Li3ErBi2 (P-3m1, No. 164) was studied in LDA, where its electronic density of states near the Fermi level (within about 0.2 eV) equals 3.091 states/eV per atom, its spin polarisation near the Fermi level equals -92.94 % and its largest atomic spin magnetic moment equals 2.444 μB.
cubic Zr3N4 (+2% biaxial (001) strain at constant perpendicular cell length) was studied in PBEsol (remark: without LO-TO splitting), where its highest-frequency Γ mode without LO–TO splitting equals 637 cm-1.
MgLuNO (P4/mmm, No. 123) was studied in PBEsol (remark: doubtful), where its static dielectric constant ε_0 equals 46.4.
VB2 (R-3m, No. 166) (-1.6% strain applied along the [0001] axis) was studied in r²SCAN, where its electronic density of states near the Fermi level (within about 0.2 eV) equals 0.177 states/eV per atom, its ΔE vs. the undeformed cell equals 4.115 meV per atom and its σ (uniaxial, tension positive) equals -10.11 GPa.
MgGeO3 (C2/m, No. 12) was studied in PET-OMAD-S (machine-learned potential) (remark: without LO-TO splitting), where its highest-frequency Γ mode without LO–TO splitting equals 826 cm-1. Measurements on MgGeO3 (R-3) find a highest zone-centre phonon of 722 cm⁻¹ (powder, Raman and infrared spectroscopy).
Within r²SCAN, LaSc2In3Te6 (Cm, No. 8) is found to have an atomic volume of 33.6 Å3/atom.
Within PBEsol+D3(BJ), Ge7C (Amm2, No. 38) is found to have an electronic density of states near the Fermi level (within about 0.2 eV) of 0.135 states/eV per atom.
Within r2SCANh, RbAgO2 (C2/c, No. 15) is found to have a calculated lowest direct band-gap energy E_dir of 2.699 eV.